* cubic BaTe (barium telluride) in Fm$\bar{3}$m, no. 225, using the BaSe cell parameters: PBE0@PBE computed band gap 2.46 eV
* tetragonal SrTiO$_3$ in I4/mcm, no. 140, +3% strain along [001], no Poisson relaxation: GGA-PBE computed band gap 1.96 eV [measured: unstrained SrTiO3 (perovskite, I4/mcm): band gap = 3.26 eV (single crystal, 3 K, optical absorption)]
* Sn5ZnP2BiAs in Amm2: RPBE computed band gap 0.00 eV
* orthorhombic ordered Hf$_{0.25}$Zr$_{0.5}$Ti$_{0.25}$O$_2$ in Cmmm, no. 65, (001) biaxial strain, ε = -1%: GGA-PBE computed band gap 2.51 eV
* rhombohedral Ta-W-Mo compound TaW$_6$Mo in R$\bar{3}$m, no. 166, +4.5% shear deformation between [0001] and [1$\bar{1}$00]: optB88-vdW computed band gap 0.00 eV
* rhombohedral ordered In$_{0.6}$Al$_{0.4}$As$_{0.8}$Sb$_{0.2}$ in R3m, no. 160: PBE+D3 computed band gap 0.00 eV
* orthorhombic GeTi$_2$O$_6$ in C222, no. 21, using the GeHf$_2$O$_6$ cell parameters: HSEsol computed band gap 4.36 eV
* calcite-type AlBO3 in R-3c: GGA-PBE computed band gap 5.92 eV
* hexagonal Ga$_2$B$_2$N$_3$P in P$\bar{6}$m2, no. 187, using the Al$_2$B$_2$N$_3$P cell parameters: rev-vdW-DF2 computed band gap 0.00 eV
* Sn7Ge2Si7 in P3m1: TPSS computed band gap 0.00 eV
* tetragonal LiCa$_2$LaTi$_4$O$_{12}$ in I4/mmm, no. 139, pressurized to 16 GPa: HSE computed band gap 3.58 eV
* ZrMoN2 in P-3m1, at 2.5 GPa: GGA-PBEsol computed band gap 0.00 eV
* B3 TiC: WC+SOC computed band gap 0.34 eV
* tetragonal CrNbO$_4$ (chromium niobium oxide) in I$\bar{4}$m2, no. 119, (110) biaxial strain, ε = +1%: GGA-PBEsol computed band gap 0.00 eV [measured: unstrained CrNbO4 (alloy, P42/mnm): band gap = 2.39 eV (UV-vis diffuse reflectance)]
* trigonal CdSiAsCl in P3m1, no. 156: rev-vdW-DF2 computed band gap 0.00 eV
* trigonal InGaAlSb$_3$ (indium gallium aluminum antimonide) in P3m1, no. 156, (0001) biaxial strain, ε = +1.5%: AM05 computed band gap 0.00 eV
* Hf4ZrN5 in R-3m, at 6 GPa: GGA-PBEsol computed band gap 0.00 eV
* caesium hexachloroplatinate in Fm3̄m: HSEsol (remark: doubtful: the step to a band edge, which was taken from another method's bands, may not hold here) computed band gap 3.41 eV [measured: optical gap = 2.16 eV (powder)]
* tetragonal CsAuCl3 perovskite in I4/mmm, +0.8% uniaxial strain along [001]: GGA-PBE computed band gap 0.53 eV
* half-Heusler TiCoSb in F-43m: r2SCAN+rVV10 computed band gap 1.19 eV
* GeSi7C7Sn in P3m1: GGA-PBE computed band gap 0.00 eV
* cubic BaZrO$_3$, pressurized to 1.5 GPa: LDA computed band gap 3.20 eV [measured: BaZrO3 (perovskite, Pm-3m) at ambient pressure: band gap = 5.0 eV (powder, optical spectroscopy)]
* monoclinic Mo-Ru-Al compound Mo$_3$Ru$_3$Al$_5$ in Cm, no. 8, (001) biaxial strain, ε = +2.4%: GGA-PBEsol computed band gap 0.00 eV
* I-AuBr, +1.2% shear deformation between [001] and [100]: r2SCAN+D3(BJ) computed band gap 2.13 eV
* Ti2Sn in P63/mmc, +1% biaxial strain in the (0001) plane, other dimensions held: GGA-PBEsol computed band gap 0.00 eV
* tetragonal ordered Cs$_{0.5}$Li$_{0.5}$AuCl$_3$ in I$\bar{4}$m2, no. 119: MS2 computed band gap 0.52 eV
* rhombohedral ordered LiTa$_{0.5}$Nb$_{0.5}$O$_3$ in R$\bar{3}$, no. 148: vdW-DF computed band gap 2.63 eV
* W3MoSe5Te3 in P3m1: HSE06@PBE computed band gap 1.10 eV
* monoclinic ordered Zn$_{0.25}$Cd$_{0.75}$S in Cm, no. 8, +3% strain along [001], no Poisson relaxation: AM05 computed band gap 1.23 eV
* tetragonal Ba$_3$ZrHf$_2$O$_9$ (barium zirconium hafnium oxide) in P4/mmm, no. 123: HSE computed band gap 4.90 eV
* FeCoGeSi in P21: rSCAN computed band gap 0.00 eV
* monoclinic Li$_2$Zn$_2$GaSb (lithium zinc gallium antimonide) in Pm, no. 6: PBE+D3(BJ) computed band gap 0.00 eV